Simulation summary

Experimentally, C18H26Cl2N2 (P-1) has a volume of 9.48 Å³/atom (150 K, diffraction). According to r2SCAN+rVV10, C18H26Cl2N2 (P-1) has an average volume per atom of 8.9 Å3/atom.

At the r2SCAN meta-GGA level, intermetallic Mg₄CuGa (C2/c, No. 15) shows an average volume per atom of 19.3 Å3/atom.

At the r2SCAN meta-GGA level, intermetallic SrY₃Mg₄ (P4/mmm, No. 123) shows an average volume per atom of 29.6 Å3/atom.

According to r2SCAN+rVV10, Sr₂CuZn₂Sb₃ (strontium copper zinc antimonide) (P6₃/mmc, No. 194) has an average volume per atom of 26.4 Å3/atom.

At the r2SCAN meta-GGA level, MgRhIrGe (F-43m) shows an average volume per atom of 14.0 Å3/atom.

According to r2SCAN meta-GGA, NiRh₃As₂ (nickel rhodium arsenide) (Ibam, No. 72) has an average volume per atom of 14.0 Å3/atom.

At the r2SCAN meta-GGA level, CaNiSi₂ (calcium nickel silicide) (Cmcm, No. 63) shows an average volume per atom of 16.7 Å3/atom.

At the r2SCAN meta-GGA level, intermetallic Sc₃ZrPt₂ (Pmc2₁, No. 26) shows an average volume per atom of 20.4 Å3/atom.

According to r2SCAN+U+rVV10, NiRbAsCl₆ (P312, No. 149) has an average volume per atom of 28.2 Å3/atom.

At the r2SCAN+U level, NaCr₂Cl₆ (sodium chromium chloride) (C2/m, No. 12) shows an average volume per atom of 23.2 Å3/atom.

At the r2SCAN meta-GGA level, VMn₆Ge (vanadium manganese germanide) (P4/mmm, No. 123) shows an average volume per atom of 14.4 Å3/atom.

At the r2SCAN meta-GGA level, intermetallic Zr₂MnNi₉ (P4/mmm, No. 123) shows an average volume per atom of 12.3 Å3/atom.

According to r2SCAN meta-GGA, C15 Pt₂Ca (Fd3̄m, No. 227) has an average volume per atom of 18.7 Å3/atom.

According to r2SCAN meta-GGA, SrHfP₂O₈ (P3̄, No. 147) has an average volume per atom of 13.7 Å3/atom.

At the r2SCAN meta-GGA level, intermetallic La₃MgPt (C2/m, No. 12) shows an average volume per atom of 30.6 Å3/atom.

At the r2SCAN meta-GGA level, intermetallic NiPd₆Zn₂ (Fmmm, No. 69) shows an average volume per atom of 14.1 Å3/atom.

At the r2SCAN+U level, Mg30NbVO32 (P4/mmm) shows an average volume per atom of 9.4 Å3/atom.

According to r2SCAN meta-GGA, Mg4Ag2Zn (R-3m) has an average volume per atom of 19.6 Å3/atom.

According to r2SCAN meta-GGA, SrMg2Zn3 (Cmcm) has an average volume per atom of 22.4 Å3/atom.

At the r2SCAN+U+rVV10 level, RbV₂Br₆ (rubidium vanadium bromide) (C2/m, No. 12) shows an average volume per atom of 32.5 Å3/atom.

According to r2SCAN meta-GGA, LaYRh2B2N2 (P4mm) has an average volume per atom of 13.4 Å3/atom.

According to r2SCAN meta-GGA, intermetallic Cu₂Au₄Al (I4/mmm, No. 139) has an average volume per atom of 16.4 Å3/atom.

At the r2SCAN+U level, RbFeSe₂O₈ (P321, No. 150) shows an average volume per atom of 16.1 Å3/atom.

At the r2SCAN meta-GGA level, Na₅IrO₆ (sodium iridium oxide) (C2/m, No. 12) shows an average volume per atom of 11.8 Å3/atom.

Experiment gives Eu3Ga2P4 (C2/c) a volume of 24.00 Å³/atom (90 K, diffraction). According to r2SCAN meta-GGA, Eu3Ga2P4 (C2/c) has an average volume per atom of 23.5 Å3/atom.

According to r2SCAN meta-GGA, HfMn₁₁B (hafnium manganese boride) (P1, No. 1) has an average volume per atom of 13.3 Å3/atom.

In the lab, K2C2 (I41/acd) shows a volume of 26.00 Å³/atom (diffraction). According to r2SCAN meta-GGA, K2C2 (I41/acd) has an average volume per atom of 26.3 Å3/atom.

According to r2SCAN+rVV10, K₂LiAgCl₄ (potassium lithium silver chloride) (Imma, No. 74) has an average volume per atom of 24.0 Å3/atom.

According to r2SCAN meta-GGA, AcLiOS (P4/nmm, No. 129) has an average volume per atom of 19.0 Å3/atom.

According to r2SCAN meta-GGA, NbCr₂B₄ (niobium chromium boride) (Immm, No. 71) has an average volume per atom of 9.0 Å3/atom.

According to r2SCAN+U, RbNpV₂O₈ (rubidium neptunium vanadium oxide) (C2/m, No. 12) has an average volume per atom of 18.8 Å3/atom.

At the r2SCAN+rVV10 level, Ba2BiAs2 (Immm) shows an average volume per atom of 31.4 Å3/atom.